Computed values

Q: What does hybrid DFT (HSE06) give for Co2FeRuY4 [Pm] (+1.5% biaxial strain in the (010) plane) (remark: doubtful: the cell isn't fully relaxed)?
A: The average volume per atom is 23 Å³ per atom.

Q: What does hybrid DFT (HSE06) give for CrKO8S2 [P-3] (remark: doubtful: it includes the strain energy of another functional's geometry)?
A: The enthalpy of formation is -1.9 eV atom⁻¹.
When CrKO8S2 (phase not stated) is measured, the formation enthalpy is -2351 kJ/mol (298 K).

Task: estimate the hybrid DFT (HSE06) result for monoclinic ZrO2 [P21/c].
Answer: average volume per atom 12 Å³ per atom
In experiments on ZrO2 (P21/c), the volume is 11.72 Å³/atom (diffraction).

Q: What does DFT (PBEsol) give for B2LiNaP4Rb4 [Cm] (on the lattice of K4NaLiB2P4)?
A: The median energy of optical transitions is 4.153 eV.

Task: estimate the vdW-DF2 result for HKP [P1] (remark: doubtful).
Answer: harmonic mean of the directional hole effective masses 1.879 m_0

Task: estimate the DFT (PBEsol) result for AlAsInP [Pmm2] (+1.5% uniaxial strain along [001]).
Answer: ΔE vs. the undeformed cell 1.034 meV atom⁻¹ and axial stress under uniaxial loading (tensile positive) 0.948 GPa

Task: estimate the SCAN result for MoNb2Se8Ta [Pmm2] (remark: doubtful: it includes the strain energy of another functional's geometry).
Answer: enthalpy of formation -0.8 eV atom⁻¹

Q: What does DFT (LDA) give for monoclinic CaGe2O5?
A: The effective mass of electrons is 0.34 m_0.

Q: What does DFT (PBEsol) give for B20 AlPt [P2_13] (+1% uniaxial strain along [110])?
A: The average volume per atom is 14 Å³ per atom.

Q: What does PET-OMAD-S (machine-learned potential) give for In5Al2As3Sb4 [R3m]?
A: The lowest zone-center optical phonon frequency (negative if imaginary) is 21.46 cm-1.

Task: estimate the DFT (r2SCAN) result for CdCu2SeSnTe3 [Ama2].
Answer: ΔE vs. Cm order 6.257 meV atom⁻¹

Q: What does rSCAN give for AlCTiW [P-3m1] (remark: doubtful: it includes the strain energy of another functional's geometry)?
A: The enthalpy of formation is -0.5 eV atom⁻¹.

Q: What does DFT (PBEsol) give for Mn2PtPdNi2 [P4/mmm] (at 4 GPa)?
A: The near-Fermi-level density of states (DOS, window half-width ≈ 0.2 eV) is 1.087 states/eV per atom, the degree of spin polarisation around EF is -13.28 %, the maximum site-projected spin moment is 3.513 Bohr magnetons and the element-resolved orbital moment for the most magnetic element is 0.006 Bohr magnetons.

Task: estimate the DFT (r2SCAN) result for D022-Mn3Ga [I4/mmm] (remark: not the ground state).
Answer: enthalpy of formation 0.0 eV atom⁻¹

Q: What does M06-HF give for Hg2MgTe5Zn2 [C2]?
A: The calculated bandgap energy is 5.8 eV.

Task: estimate the WC result for Ba2CaTaO6 [C2/m].
Answer: calculated bandgap energy 0.0 eV